DFT results

Formula & Space group & Method & Result & experiment \\
\hline
Sn$_{2}$SiC & R3m & PBE & DOS within ~0.4 eV of E$_{F}$ 0.207 states/eV per atom & - \\
rock salt HfN & - & LDA & mean atomic volume 11.1 Å3/atom & volume 11.53 Å³/atom (diffraction) \\